compound & symmetry & system & experimental value & functional & remark & result \\
\hline
SrCu$_2$Sb$_2$ & No. 129 & neutral vacant copper site (Va$_\text{Cu}$) (4-fold site), 30-site supercell & - & DFT-r2SCAN & - & density of states N(E) averaged over approximately E$_F$ ± 0.4 eV 0.304 states/eV per atom \\
CdZn$_4$Te$_5$ & No. 160 & - & - & PET-OMAD-S (machine-learned potential) & - & Voigt–Reuss–Hill shear modulus 20.61 GPa; aggregate Young's modulus Y (VRH) 53.85 GPa; elastic constant C$_{11}$ 77.16 GPa; elastic constant C$_{12}$ 31.58 GPa; elastic constant C$_{13}$ 28.23 GPa; elastic constant C$_{33}$ 86.77 GPa \\
magnesium metagermanate (MgGeO$_3$) & No. 12 & (100) surface plane, 11.6 Å thick layer & - & HSE06@PBE & - & VBM depth below vacuum 8.19 eV \\
Ga$_3$Te$_2$Se & No. 12 & atomically thin sheet, number of layers: 2 & - & MS2 & - & VBM depth below vacuum 5.22 eV \\
ThCoSi$_3$ & No. 107 & aluminum replacing silicon (Al$_\text{Si}$) (5-fold site), on 1 of 15 sublattice sites & - & DFT-r2SCAN & - & density of states N(E) averaged over approximately E$_F$ ± 0.4 eV 0.359 states/eV per atom \\
β-LiPb & Pm-3m & neutral Li vacancy, 32-atom cell & - & MS2 & - & density of states N(E) averaged over approximately E$_F$ ± 0.4 eV 0.353 states/eV per atom \\
Ga$_4$Te$_3$Se & No. 156 & antimony replacing tellurium (Sb$_\text{Te}$) (site 2 of 3), on 1 of 12 sublattice sites & - & PBE+D3(BJ) & doubtful & ΔE$_{sub}$ 1.04 eV \\
SnGeS$_2$Se$_2$ & No. 6 & - & - & PET-OMat-S+D3(BJ) (machine-learned potential) & - & mean atomic volume 22.6 Å3/atom \\
Hf$_2$Mn & No. 227 & - & - & DFT-PBEsol & - & heat of formation -0.12 eV per atom \\
Cu$_3$ZnO$_4$ & No. 47 & - & - & DFT-PBEsol & - & density of states N(E) averaged over approximately E$_F$ ± 0.4 eV 0.693 states/eV per atom \\
thorium monoantimonide (ThSb) & No. 225 & (001) surface plane, 15.7 Å thick layer & - & DFT-PBEsol & - & electron work function 3.53 eV \\
BaCl2 & P-62m & (10-10) surface, 6.9 Å film & - & DFT-PBEsol & - & nearest-neighbor distance averaged over all atoms 2.972 Å; film thickness t from the outermost nuclear positions 6.842 Å; smallest interatomic separation 2.893 Å \\
GeBi$_2$Te$_4$ & No. 160 & atomically thin sheet, 1 monolayer & bulk GeBi2Te4 (R-3m): band gap 0.2 eV & rev-vdW-DF2 & - & computed band gap E$_g$ 0.38 eV \\
manganese bismuth (MnBi) & - & (10$\bar{1}$0) thin film, ca. 11 Å thick, outermost bismuth exchanged for arsenic & - & DFT-PBEsol & - & electron work function 4.61 eV \\
GdScSi$_2$ & No. 38 & - & - & DFT-PBE & - & density of states N(E) averaged over approximately E$_F$ ± 0.2 eV 0.627 states/eV per atom; avg. Fermi velocity v$_F$ 3.435 10⁵ m/s; spin polarization ratio near the Fermi energy -8.37 %; maximum spin magnetic moment on a single atom 6.992 Bohr magnetons \\
tetragonal Ba-122 & No. 139 & (101) surface plane, 7.6 Å thick layer & - & PW91 & doubtful & density of states N(E) averaged over approximately E$_F$ ± 0.2 eV 1.064 states/eV per atom \\
BaSrHfTiO$_6$ & No. 216 & - & - & DFT-r2SCAN & - & electron effective mass 0.70 m_e \\
Ga$_2$SeS & No. 160 & - & - & SevenNet-0+D3(BJ) (machine-learned potential) & - & mean atomic volume 22.9 Å3/atom \\
beta-gallium(II) sulfide & No. 194 & atomically thin sheet, number of layers: 2 & GaS (P63/mmc): ionisation energy 6.5 eV (ultraviolet photoemission in ultrahigh vacuum) & PBE+D3(BJ) & - & VBM depth below vacuum 5.94 eV \\
alpha-germanium monotelluride & No. 160 & antimony replacing germanium (Sb$_\text{Ge}$), on 1 of 16 sublattice sites & - & DFT-r2SCAN & doubtful & ΔE$_{sub}$ 0.53 eV \\
hafnium orthosilicate (HfSiO$_4$) & No. 113 & (100) surface plane, 4.5 Å thick layer & - & DFT-HSE06 & - & VBM depth below vacuum 9.33 eV \\
MnVAlB2 & C2/m & - & - & DFT-r2SCAN & - & density 5.430 g/cc; nearest-neighbor distance averaged over all atoms 2.015 Å; length of lattice vector a 5.854 Å; lattice parameter b 5.880 Å; c 5.686 Å; conventional unit cell angle β 105.1 degrees \\
Zr$_2$SiGe & No. 11 & - & - & DFT-PBE & - & smallest interatomic separation 2.495 Å \\
rock-salt niobium monocarbide & - & - & - & DFT-PBEsol & - & density of states N(E) averaged over approximately E$_F$ ± 0.2 eV 0.359 states/eV per atom; avg. Fermi velocity v$_F$ 8.203 10⁵ m/s \\